Calculated properties

Within PBE+D3(BJ), Sc3B5Sb8 (P3m1) (fixed Al3B5Sb8 cell) is found to have a near-Fermi-level density of states (DOS, window half-width ≈ 0.4 eV) of 0.572 states/eV per atom.

AlTi6SiC4 (P-6m2) ((0001) biaxial strain, ε∥ = +3%, ε⊥ = 0) was studied in PET-OMat-S (machine-learned potential), where its total energy per atom referenced to zero strain equals 27.13 meV/atom and its average in-plane stress (tensile positive) equals 10.98 GPa.

NbWO4 (Cmmm) was studied in LDA, where its near-Fermi-level density of states (DOS, window half-width ≈ 0.2 eV) equals 0.487 states/eV per atom.

When unstrained BiI (C2/m) is measured, the volume is 39.78 Å³/atom (diffraction). beta-BiI (C2/m) (+1.2% biaxial strain in the (100) plane) was studied in LDA, where its average volume per atom equals 38.7 A^3/atom.

As4P3Cl3 (Pc) (+1.5% isotropic strain within the (001) plane) was studied in PBE+D3, where its calculated Eg equals 0.66 eV.

Experimentally, unstrained Ag2Te (P21/c) has a band gap of 0.06 eV. Within PW91, beta-Ag2Te (+4.5% isotropic strain within the (001) plane) (remark: doubtful: the gap is so narrow that the bands may be crossed or inverted) is found to have a calculated Eg of 0.10 eV.

Within PBE, ZnCd2MgSe4 (I-4) (-2.4% isotropic strain within the (001) plane) is found to have a calculated Eg of 1.11 eV.

Experimentally, unstrained Mn2Sb (tetragonal, P4/nmm) has a saturation moment per atom of 0.627 μB. Within revTPSS, Mn2Sb (P4/nmm) (+2.25% shear strain between [001] and [110]) (remark: not the ground state) is found to have a total magnetic moment per atom of 1.78 μB per atom.

When MoP (P-6m2) is measured, the volume is 14.35 Å³/atom (diffraction). Within PW91, MoP (P-6m2) is found to have an average volume per atom of 14.6 A^3/atom.

Within PBEsol, CuFeSi2 (Pmn21) (at 6 GPa) is found to have a lattice parameter along the a axis of 2.827 Å, a b-axis length of 5.566 Å, a cell length c of 5.891 Å, a crystal density of 6.290 g cm⁻³, a mean nearest-neighbour distance of 2.274 Å and a Cu-site bond length averaged over the 6 nearest neighbours of 2.359 Å.

Within SevenNet-0 (machine-learned potential), AlInScYO6 (R3) is found to have an average volume per atom of 12.2 A^3/atom.

KNaO (F-43m) (at 20 GPa) was studied in GW (G₀W₀@PBE), where its calculated Eg equals 4.47 eV.

In experiments on FeCo (Pm-3m), the bulk modulus is 188 GPa (300 K). Within PBEsol, alpha′-FeCo is found to have a bulk modulus K of 218 GPa.

NaLaVO4 (I4mm) was studied in PBE, where its average volume per atom equals 12.7 A^3/atom.

Te2V2O9 (Fdd2) ((001) biaxial strain, ε∥ = +2%, ε⊥ = 0) was studied in PBE (remark: doubtful), where its mh* (harmonic average over directions) equals 3.059 m_0.

Within PBE, NbTaO5 (Pmc21) (+1.5% isotropic strain within the (010) plane) is found to have a total energy per atom referenced to zero strain of 1.005 meV/atom and an average in-plane stress (tensile positive) of 0.806 GPa.